{"compound": "NaSn₃OsF₃", "space_group": "R3m", "method": "r2SCAN", "volume [Å³/atom]": 17.6}
{"compound": "Hf₃Ti₂TaN₆", "space_group": "Cm", "method": "r2SCAN", "volume [Å³/atom]": 10.8}
{"compound": "SrIr2P2", "space_group": "P3221", "method": "r2SCAN", "volume [Å³/atom]": 18.6}
{"compound": "half-Heusler TiNiGe", "space_group": "F4̄3m", "method": "PBEsol", "volume [Å³/atom]": 14.6}
{"compound": "Cs₂Ni₂W₃O₁₂", "space_group": "P2₁3", "method": "r²SCAN+U", "volume [Å³/atom]": 16.7}
{"compound": "La4S2Br3", "space_group": "P-3m1", "method": "vdW-DF3-opt2", "volume [Å³/atom]": 28.3}
{"compound": "BaMgTe₂O₇", "space_group": "Ama2", "experimental value": "volume = 14.04 Å³/atom (296 K, diffraction)", "method": "r²SCAN+rVV10", "volume [Å³/atom]": 13.9}
{"compound": "GdFeNi₂", "space_group": "P6₃/mmc", "method": "r2SCAN", "volume [Å³/atom]": 15.0}
{"compound": "SrGaAsO", "space_group": "P6₃mc", "method": "r²SCANh", "volume [Å³/atom]": 20.6}
{"compound": "Li₂ScHO₂", "space_group": "P3̄m1", "method": "r2SCAN", "volume [Å³/atom]": 9.8}
{"compound": "Hg₂WO₄", "space_group": "C2/c", "method": "HSE06", "volume [Å³/atom]": 16.8}
{"compound": "Y2HfO5", "space_group": "Cmcm", "method": "r2SCAN", "volume [Å³/atom]": 15.5}